{"formula": "InAlAsBi", "sg": "Pmm2", "case": "on the lattice of InAlAsSb", "xc": "PET-OMat-S (machine-learned potential)", "remark": "without LO-TO splitting", "top zone-centre optical mode [cm-1]": 307}
{"formula": "Mo₄N₃", "sg": "I4/mmm", "xc": "PET-OMat-S (machine-learned potential)", "cell volume per atom [Å³/atom]": 11.0}
{"formula": "Mo₃Nb₂TiN₆", "sg": "P3m1", "case": "applied [11-20]–[1-100] shear of +4.5%", "xc": "r2SCAN", "DOS within ~0.4 eV of EF [states/eV per atom]": 0.419, "strain-induced change in total energy [meV/atom]": 9.470, "shear stress τ [GPa]": 7.059}
{"formula": "WZ AlAs", "case": "biaxially strained by -3% in the (10-10) plane, cell otherwise fixed", "experimental value": "unstrained AlAs (F-43m): smallest direct gap = 3.02 eV (at room temperature)", "xc": "GW (G0W0 from PBE)", "theoretical smallest direct gap [eV]": 2.535}
{"formula": "MoWSe₃Te", "case": "nanosheet, uniaxial strain εyy = +0.75%, y in-plane and ⊥ shortest lattice vector", "xc": "RPBE", "remark": "doubtful", "ionization potential [eV]": 5.16}
{"formula": "ZrCl₄", "sg": "P2/c", "case": "biaxially strained by +1.5% in the (010) plane, cell otherwise fixed", "xc": "HSE06@PBE", "theoretical smallest direct gap [eV]": 5.257}
{"formula": "rutile SnO₂", "case": "-3% [001] uniaxial strain", "experimental value": "unstrained SnO2 (P42/mnm): volume = 11.91 Å³/atom (diffraction)", "xc": "rigid-ion Morse (force field)", "cell volume per atom [Å³/atom]": 11.8}
{"formula": "perite BiPbO₂Cl", "case": "(100) in-plane biaxial strain of -1%", "xc": "PET-OMat-S+D3(BJ) (machine-learned potential)", "strain-induced change in total energy [meV/atom]": 1.449, "average in-plane stress (tensile positive) [GPa]": -1.203}
{"formula": "Sn₃SeTe₂", "sg": "I4/mmm", "xc": "PBEsol", "cell volume per atom [Å³/atom]": 29.5}
{"formula": "L11 CoPt", "experimental value": "CoPt (phase not stated): density = 15.74 g/cm³ (annealed, partially ordered)", "xc": "PBE", "density [g/cc]": 15.49, "mean NN distance [Å]": 2.657, "a-axis lattice constant [Å]": 2.704, "cell length c [Å]": 12.90, "mean Co-site bond distance (CN = 12) [Å]": 2.681}
{"formula": "V₂TiHfSi₄", "sg": "Pmmm", "xc": "optB88-vdW", "DOS within ~0.2 eV of EF [states/eV per atom]": 0.581}
{"formula": "SnSeTe", "sg": "P3m1", "case": "(0001) in-plane biaxial strain of +2%", "xc": "PBE", "theoretical bandgap energy [eV]": 0.00}
{"formula": "Mn₂SrBaO₆", "sg": "P-6m2", "case": "in the ferromagnetic phase", "xc": "PBEsol", "cell volume per atom [Å³/atom]": 12.9}
{"formula": "Sr₂BaP₂O₈", "sg": "R-3m", "case": "(0001) in-plane biaxial strain of +4.5%", "xc": "RPBE", "hole conductivity effective mass (directional harmonic mean) [m_e]": 2.362}
{"formula": "VCrO₄-III", "case": "-0.5% [001] uniaxial strain", "xc": "SCAN", "remark": "doubtful", "hole conductivity effective mass (directional harmonic mean) [m_e]": 2.088}
{"formula": "AlAg₂Co", "sg": "P3m1", "case": "under 5 GPa pressure", "xc": "LDA", "remark": "doubtful", "spin polarisation near the Fermi level [%]": -38.76, "largest on-site spin moment [Bohr magnetons]": 1.092}
{"formula": "VBiKO₄", "sg": "R-3", "xc": "PBE+U", "heat of formation [eV atom⁻¹]": -1.97}
{"formula": "Ga₄FeAgSe₈", "sg": "C2", "case": "applied [010]–[100] shear of +2.25%", "xc": "PET-OMat-S (machine-learned potential)", "strain-induced change in total energy [meV/atom]": 0.962, "shear stress τ [GPa]": 0.532}
{"formula": "Be2NiZnAl2", "sg": "Pm", "xc": "PBE", "cell volume per atom [Å³/atom]": 13.3}
{"formula": "BiY", "sg": "Fm-3m", "case": "keeping the YSb lattice", "xc": "PBE", "elastic constant C44 [GPa]": 19.34, "νH": 0.288, "longitudinal wave velocity of the polycrystalline aggregate [km s⁻¹]": 3.776, "polycrystalline shear wave velocity [km s⁻¹]": 2.062, "ΘD (elastic) [K]": 220.2}
{"formula": "HgCd₂BeSe₄", "sg": "Pm", "xc": "PET-OMAD-S (machine-learned potential)", "remark": "without LO-TO splitting", "top zone-centre optical mode [cm-1]": 472}
{"formula": "GeSi2", "sg": "Imm2", "case": "+0.8% biaxial strain in the (001) plane", "xc": "Tersoff (force field)", "lowest zone-center optical phonon frequency (negative if imaginary) [cm-1]": 152.1}
{"formula": "alpha-quartz SiO₂", "case": "under uniaxial strain of +3% in the [0001] direction, other dimensions fixed", "experimental value": "unstrained SiO2 (P3221): highest zone-centre phonon = 1157 cm⁻¹ (1.5 K, infrared reflectivity fit)", "xc": "PBE", "remark": "without LO-TO splitting", "top zone-centre optical mode [cm-1]": 1147}
{"formula": "Hf4CrSi", "sg": "P4/mcc", "xc": "PBE", "cell volume per atom [Å³/atom]": 18.8}
{"formula": "Ruddlesden-Popper ZrBa₂O₄", "sg": "I4/mmm", "xc": "PBE", "lowest zone-center optical phonon frequency (negative if imaginary) [cm-1]": 78.37, "mean electronic dielectric constant ε∞": 4.486, "directionally averaged long-wavelength refractive index": 2.118, "birefringence n∥ − n⊥ relative to the optic axis": 0.028}
{"formula": "CSi₄", "sg": "Imma", "xc": "GFN1-xTB (tight binding)", "cell volume per atom [Å³/atom]": 17.1}
{"formula": "CoNa₃B₃O₇", "sg": "P-1", "xc": "r2SCAN", "largest on-site spin moment [Bohr magnetons]": 2.670}
{"formula": "ZrHfO₄", "sg": "Cmmm", "xc": "r2SCAN", "theoretical smallest direct gap [eV]": 4.195}
{"formula": "L12 AgPt₃", "sg": "Pm-3m", "xc": "PBEsol", "heat of formation [eV atom⁻¹]": 0.03}
{"formula": "CuCdO₂", "sg": "R3m", "case": "+0.5% [0001] uniaxial strain", "xc": "PBE", "remark": "doubtful", "stress along the uniaxial loading direction (positive for tension) [GPa]": 0.307}
{"formula": "NiAs-type BiNi", "sg": "P6₃/mmc", "xc": "PBEsol", "DOS within ~0.2 eV of EF [states/eV per atom]": 0.637, "mean carrier speed at the Fermi energy [10⁵ m/s]": 6.285}
{"formula": "AgHZnP2O7", "sg": "P-1", "xc": "MACE-MPA-0 (machine-learned potential)", "bulk modulus B [GPa]": 40}